tetragonal BiOBr
functional: optB88-vdW
hole effective mass (harmonic mean over directions): 1.242 m₀

Y$_2$Se$_3$ (P$\bar{3}$m1)
functional: DFT (LDA)
absorption edge at α = 10 μm⁻¹: 2.088 eV
R(589 nm): 34.36 %
refractive index at 589 nm: 3.766
589 nm extinction coefficient: 0.484
refractive index at 193 nm: 1.686
193 nm extinction coefficient: 2.266

W$_2$IrPtNi$_2$ (P4mm)
functional: vdW-DF-cx
remark: doubtful: it includes the strain energy of another functional's geometry
heat of formation: -0.05 eV/atom

Ag$_3$Pd$_5$ (C2/m), C2/m-type order, 54% pairs of dissimilar atoms
functional: DFT-PBEsol
total energy with respect to the Imm2-ordered phase: -0.246 meV/atom

BaSrHgGe (F$\bar{4}$3m)
functional: DFT-PBEsol
lowest zone-center optical phonon frequency (negative if imaginary): 56.09 cm⁻¹

Au$_2$Cu$_3$NiBi$_2$ (Amm2)
functional: DFT-PBEsol
N(E) within ~0.2 eV of E$_F$: 0.407 states/eV per atom

Ta3NbO10 (Cm), +1.6% biaxial strain in the (001) plane, other dimensions held
functional: DFT-PBEsol
remark: doubtful
hole effective mass (harmonic mean over directions): 2.265 m₀

SrFeAl$_2$ (P2$_1$/m)
functional: DFT-r2SCAN
bulk modulus: 47 GPa

UPS (I4/mmm)
functional: N12
heat of formation: -1.25 eV/atom

Ti$_2$TaAlIr$_4$Ru$_8$ (Fmm2)
functional: DFT-r2SCAN
atomic volume: 14.2 Å3/atom

CuAl$_2$ (I4/mmm)
functional: HISS
bulk modulus: 103 GPa
experiment: CuAl2 (I4/mcm): bulk modulus 113.4 GPa (4.2 K, ultrasonic pulse-echo)

WMo$_2$S$_2$Se$_2$Te$_2$ (P3m1), (0001) plane strained biaxially by -1%
functional: PET-OMat-S+D3(BJ) (machine-learned potential)
atomic volume: 20.6 Å3/atom

MgNi$_2$O$_3$ (C2/m)
functional: vdW-DF-cx
remark: doubtful: it includes the strain energy of another functional's geometry
total energy with respect to the Immm-ordered phase: 4.634 meV/atom

Ca$_2$CrO$_3$I (P4/nmm)
functional: DFT (LDA)
G$_H$: 35.03 GPa
VRH-averaged elastic modulus E: 87.32 GPa
elastic constant C$_{11}$: 194.9 GPa
elastic constant C$_{12}$: 52.51 GPa
elastic constant C$_{13}$: 22.17 GPa
elastic constant C$_{33}$: 50.41 GPa

LaGdBiO2 (P4/mmm)
functional: MACE-MPA-0 (machine-learned potential)
G$_H$: 26.22 GPa
VRH-averaged elastic modulus E: 68.46 GPa
elastic constant C$_{11}$: 108.1 GPa
elastic constant C$_{12}$: 62.26 GPa
elastic constant C$_{13}$: 31.72 GPa
elastic constant C$_{33}$: 78.37 GPa

C$_7$H$_5$Br$_2$NO$_2$ (P$\bar{1}$), under uniaxial strain of +2% in the [010] direction, other dimensions fixed
functional: HSE06+D3(BJ)
calculated smallest valence-to-conduction band gap at the same k-point: 3.765 eV
hole effective mass (harmonic mean over directions): 2.593 m₀